First-principles data

Q: What does r2SCAN+rVV10 give for WTiMoS6 (P3m1)?
A: The volume is 18.4 Å³/atom.

Task: estimate the r2SCAN result for MgCdSi2As4 (Fmm2).
Answer: volume 23.6 Å³/atom

Q: What does PET-MAD-S 1.6 (machine-learned potential) give for TaMo3Ru10Co2 (I4/mmm)?
A: The volume is 13.7 Å³/atom.

Task: estimate the PET-OMat-S (machine-learned potential) result for Ti5Cu4Pt (P4/mmm).
Answer: volume 14.8 Å³/atom

Q: What does HSE06 give for SrAg2S2 (I4_1/amd)?
A: The volume is 24.3 Å³/atom.

Task: estimate the PBEsol result for TiPt3Zn2 (P4/mmm).
Answer: volume 14.3 Å³/atom

Task: estimate the MACE-MPA-0 (machine-learned potential) result for Cu3Ir4 (I4/mmm).
Answer: volume 13.5 Å³/atom

Task: estimate the r2SCAN+D3(BJ) result for RuOCl2 (Immm) (at a pressure of 4 GPa).
Answer: volume 16.7 Å³/atom

Task: estimate the rigid-ion Morse (force field) result for Mg4Zn3O7 (R-3m) (biaxially strained by -3% in the (0001) plane).
Answer: volume 8.9 Å³/atom

Task: estimate the PBEsol result for Mg2Ti2Ir2InAl (P-4m2) (biaxially strained by -0.5% in the (001) plane).
Answer: volume 15.5 Å³/atom

Q: What does MACE-MPA-0 (machine-learned potential) give for Sr4AuCu3 (Pmm2)?
A: The volume is 29.2 Å³/atom.

Q: What does r2SCAN give for InGa6N7 (R3m)?
A: The volume is 12.0 Å³/atom.

Q: What does GFN1-xTB (tight binding) give for Rh7Ag (Fm-3m)?
A: The volume is 14.8 Å³/atom.

Task: estimate the PET-OMAD-S (machine-learned potential) result for Ba3ZrTi2O9 (Amm2) (at 12 GPa).
Answer: volume 12.4 Å³/atom

Q: What does PBEsol give for cubic titanium disulfide (Fd-3m) (biaxially strained by +1% in the (110) plane)?
A: The volume is 18.8 Å³/atom.
Experimentally, unstrained TiS2 (C2/m) has a volume of 39.12 Å³/atom (diffraction).

Q: What does r2SCAN give for PbMgS2 (P3m1) (at a pressure of 8 GPa)?
A: The volume is 24.3 Å³/atom.

Task: estimate the r2SCAN result for LaInZnTeSe2 (Pm).
Answer: volume 32.4 Å³/atom

Q: What does HISS give for Sc5Ge3 (P6_3/mcm) (+0.8% uniaxial deformation along [1-100])?
A: The volume is 20.0 Å³/atom.

Q: What does r2SCAN give for Cs2LuInI6 (P4/mmm) (P4/mmm ordering, 33% unlike pairs)?
A: The volume is 48.8 Å³/atom.

Task: estimate the HSE06 result for Ca2OsBiO6 (R-3) (biaxially strained by -3% in the (0001) plane) (remark: doubtful: two programs disagree under PBEsol).
Answer: volume 13.4 Å³/atom

Q: What does HSE06 give for Ta2MoAl7Co (Cm)?
A: The volume is 15.0 Å³/atom.

Q: What does r2SCAN give for Au2Pb (Fd-3m) (-1% biaxial strain in the (001) plane)?
A: The volume is 21.5 Å³/atom.
Measurements on unstrained Au2Pb (Fd-3m) find a volume of 20.75 Å³/atom (diffraction).

Task: estimate the r2SCAN result for Au2InPd7Sn2 (Cm).
Answer: volume 16.7 Å³/atom

Task: estimate the PET-OMat-S (machine-learned potential) result for Pt5Ni (Cmmm).
Answer: volume 14.9 Å³/atom